Computed values

Formula; Symmetry; System; Theory; Calculated band gap [eV]; expt.
InYO3; P3m1; on the lattice of LaYO3; HSE06@PBE; 2.36; unstrained InYO3 (P63cm): band gap = 3.8 eV (powder, diffuse reflectance edge)
Hg2TeS; R-3m; -; DFT (PBEsol); 0.00; -
rhombohedral SnC; R3m; -; DFT (PBEsol); 0.89; -
GeSiO4; C2; +2.4% biaxial strain in the (001) plane; DFT (PBE); 4.34; -
hexagonal ReSnSe₄; P6̄m2; -; rev-vdW-DF2; 0.00; -
trigonal Al₂InScN₄; P3m1; -; hybrid DFT (HSE06); 2.72; -
tetragonal Zr₂SrBaO₆; P4/mmm; -; rVV10; 3.25; -
monoclinic ZrHfCN; Pm; +2% uniaxial strain along [010], other dimensions held; DFT (PBE); 0.00; -
tetragonal NbRuBa₂O₆; P4/mmm; at 7.5 GPa; HSEsol; 0.00; -
monoclinic AlY₃O₆; Cm; -; DFT (PBEsol); 3.78; -
tetragonal ZnNi₂O₄; I4₁/a; on the lattice of Cu2ZnO4; DFT (PBEsol); 0.00; -
Li6S2ClI; P4/mmm; -; HSE06@PBE; 4.67; -